formula	space group	system	functional	volume [A^3/atom]	experimental value
rhombohedral CuSnAsSb	R3m	-	SevenNet-l3i5 (machine-learned potential)	27	-
hexagonal MoN	P6₃/mmc	-0.75% uniaxial strain along [0001]	HSE12	10	unstrained MoN (P63mc): volume 10.01 Å³/atom (diffraction)
rhombohedral Si₉C	R3m	-	r2SCAN	18	-
Ti2Ag	I4/mmm	+2% uniaxial strain along [100]	EAM (force field)	18	-
Li2PbO3	C2/c	-	r2SCAN+rVV10	12	-
rhombohedral TiTa₄	R3̄m	-	PET-OMAD-S (machine-learned potential)	17	-
orthorhombic Ni₅Al₃	Cmmm	+2% biaxial strain in the (010) plane	r2SCAN+rVV10	11	-
stannite Cu₂ZnGeTe₄	-	-4.5% uniaxial strain along [110]	BEEF-vdW	28	-